Simulation summary

Q: What does PBEsol give for SrHfSe3 (Cmcm)?
A: The hole effective mass (harmonic mean over directions) is 0.381 m0.

Q: What does r2SCAN+D3(BJ) give for C20H10N4O2 (P-1, #2) (remark: doubtful: it includes the strain energy of another functional's geometry)?
A: The ΔHf is -0.08 eV/atom.

Q: What does HSE06+D3 give for C20H13Br2P (P-1, #2) (remark: doubtful)?
A: The hole effective mass (harmonic mean over directions) is 6.700 m0.

Q: What does PET-OMat-S (machine-learned potential) give for LuScTl2Se4 (P2/m, #10)?
A: The ΔHf is -1.31 eV/atom.

Q: What does PBEsol give for PdPtBi2O8 (P2/m, #10)?
A: The density of states within about 0.4 eV of the Fermi energy is 0.396 states/eV per atom.

Q: What does HSE06 give for ZrCrP (Pnma, #62)?
A: The atomic volume is 15.6 Å^3/atom.

Task: estimate the r²SCAN result for Ni3Ag6InSb (Cm) (-1% uniaxial strain along [010]).
Answer: density of states within about 0.4 eV of the Fermi energy 0.482 states/eV per atom

When WS2 (single layer, P63/mmc) is measured, the hole mass is 0.4 m_e (monolayer, film, 110 K, ARPES).
Task: estimate the r2SCAN+rVV10 result for 2H-WS2 (P63/mmc, #194).
Answer: hole effective mass (harmonic mean over directions) 0.699 m0

Experiment gives CsBi2 (Fd-3m) a = 9.76 Å (C15 Cu2Mg type).
Task: estimate the PBEsol result for CsBi2 (Fd-3m, #227).
Answer: theoretical density 8.247 g/cm3, average nearest-neighbor distance 3.593 angstrom, cell parameter a 9.609 angstrom and mean Cs-site bond distance (CN = 16) 4.028 angstrom

Task: estimate the MS-B86bl result for CB4Cl6O (R3m, #160) (1 GPa) (remark: doubtful).
Answer: conduction-band effective mass 2.28 m0

Q: What does OFR2 give for HfNb2Ta6C6 (Immm, #71)?
A: The computed band-gap energy is 0.00 eV.

Q: What does HSE06 give for Ta2Mn4GeSi (P4/mmm, #123) (remark: doubtful: it relaxed to a cell whose proportions differ from the given one's by over 8%)?
A: The bulk modulus is 110 GPa.

Task: estimate the GFN1-xTB (tight binding) result for MoTi4N5 (I4/mmm, #139).
Answer: atomic volume 9.2 Å^3/atom

Task: estimate the PBEsol result for KRbCd2Ir2Cl12 (C2, #5) (uniaxial [100] strain of +1%) (remark: doubtful).
Answer: conduction-band effective mass 4.58 m0

Q: What does r²SCAN give for Ba3SrCu4O8 (Cm, #8) (+1% isotropic strain within the (010) plane) (remark: doubtful)?
A: The strain energy per atom is 1.481 meV per atom.

Q: What does PBEsol give for SrPtSbAs (Cm, #8)?
A: The ΔHf is -0.78 eV/atom.

Q: What does r²SCAN give for scheelite LuNbO4 (I41/a, #88)?
A: The ΔHf is -3.43 eV/atom.

Q: What does MACE-MPA-0 (machine-learned potential) give for RbSrSb (P63/mmc)?
A: The elastic tensor component C44 is 20.38 GPa, the Poisson's ratio νH in the Hill approximation is 0.243, the polycrystalline longitudinal sound velocity is 3.283 km s⁻¹, the shear sound speed (polycrystalline) is 1.914 km s⁻¹ and the Debye temperature from elastic wave velocities is 189.8 K.

Task: estimate the PBEsol result for Ge2N2O (Cmc21, #36) (uniaxial [010] strain of -2%).
Answer: static dielectric constant κ 7.6

Q: What does PBEsol give for AgH2OCl (Pmma)?
A: The ΔHf is -0.77 eV/atom.

Task: estimate the LDA result for VPt2Se3Te3 (Cm, #8).
Answer: computed band-gap energy 0.00 eV

Q: What does HSE06 give for CoCrF6 (R-3)?
A: The highest spin magnetic moment among all atomic sites is 3.312 Bohr magnetons.

Q: What does HSE06 give for K2TlPO4 (Imm2, #44)?
A: The cell parameter a is 5.716 angstrom, the unit-cell parameter b is 8.182 angstrom, the c lattice constant is 6.063 angstrom, the theoretical density is 4.422 g/cm3 and the average nearest-neighbor distance is 1.929 angstrom.

Q: What does mBEEF give for Fe2PtPdNi4 (P4/mmm)?
A: The density of states within about 0.2 eV of the Fermi energy is 0.572 states/eV per atom, the spin polarization ratio near the Fermi energy is -55.33 % and the highest spin magnetic moment among all atomic sites is 3.316 Bohr magnetons.